Computed values

| Compound | Symmetry | Case | Theory | Remark | Result | measured |
|---|---|---|---|---|---|---|
| rhombohedral InLiO2 | R-3m, no. 166 | uniaxial strain ε = -0.75% along [0001] | PBEsol | without LO-TO splitting | highest optical phonon frequency at Γ 486 cm⁻¹ | - |
| tetragonal TiPbO3 | P4mm, no. 99 | - | PBEsol | - | Debye characteristic temperature from elastic data 343.7 K | Debye temperature = 337 K (polycrystal, calorimetric, specific heat) |
| hexagonal ReMoS4 | P-6m2, no. 187 | - | rev-vdW-DF2 | - | mean density of states in a window of roughly ±0.2 eV centred on EF 0.566 states/eV per atom; spin polarization near the Fermi level 11.66 %; highest spin magnetic moment among all atomic sites 0.327 μ_B | - |
| rocksalt BaS | Fm-3m, no. 225 | at 1.5 GPa | PET-OMat-S (machine-learned potential) | - | volume 32.5 A^3/atom | BaS (Fm-3m) at ambient pressure: volume = 32.58 Å³/atom (diffraction) |
| tetragonal GaAuTe2 | P4/nmm, no. 129 | biaxially strained by -1.5% in the (001) plane | PBE | - | mean density of states in a window of roughly ±0.2 eV centred on EF 0.391 states/eV per atom; average in-plane normal stress (+ tensile, − compressive) -2.257 GPa | - |
| monoclinic Zn3SnSe3Te | Pm, no. 6 | - | rVV10 | - | formation energy from the elements -0.47 eV per atom | - |
| monoclinic Na2H2OS | Pm, no. 6 | uniaxial strain ε = +1.6% along [001] | HSE06 | - | calculated band-gap energy 4.28 eV | - |
| orthorhombic Zn3PBi | Pmmm, no. 47 | at 16 GPa | PBEsol | - | mean density of states in a window of roughly ±0.4 eV centred on EF 0.225 states/eV per atom | - |
| ordered Ta0.5Nb0.5MoSe4 | - | two-dimensional (2D) nanosheet, in-plane uniaxial ε = +0.75%, ⊥ shortest lattice translation | r2SCAN | - | mean density of states in a window of roughly ±0.2 eV centred on EF 0.484 states/eV per atom; elastic strain energy 0.531 meV atom⁻¹; uniaxial stress as force per unit width (positive for tension) 0.730 N/m | - |
| rhombohedral AlBiO3 | R3m, no. 160 | biaxially strained by +1.2% in the (0001) plane | LDA | - | volume 10.9 A^3/atom | - |
| orthorhombic Sn8NiSb | C222, no. 21 | - | PBEsol | doubtful | mean density of states in a window of roughly ±0.2 eV centred on EF 0.517 states/eV per atom | - |
| Mg3FeSi2O8 | Pmc21 | +0.75% uniaxial strain along [010] | r2SCAN | - | calculated band-gap energy 1.16 eV | - |
| tetragonal AlNaSi | P4/nmm, no. 129 | - | PBE+D3(BJ) | doubtful | mean density of states in a window of roughly ±0.2 eV centred on EF 0.133 states/eV per atom | - |
| rhombohedral ordered Mg0.5Zn0.5SnO3 | R3, no. 146 | - | SevenNet-0 (machine-learned potential) | - | volume 11.8 A^3/atom | - |
| wurtzite MgTe | - | biaxially strained by +2% in the (11-20) plane | GW (G0W0 from PBE) | - | calculated Eg^dir 3.502 eV | unstrained MgTe (β, wurtzite, P63mc): band gap = 3.49 eV (direct) |
| Ga2AlP3 | I-4m2 | +2% biaxial strain in the (110) plane | PBEsol | - | lattice constant a 3.857 Å; unit-cell parameter c 16.66 Å; mass per unit volume 3.479 g/cc; average distance from each atom to its closest neighbor 2.375 Å; minimum distance from P to its nearest neighbors 2.373 Å; maximum distance from P to its first-shell neighbors 2.380 Å | - |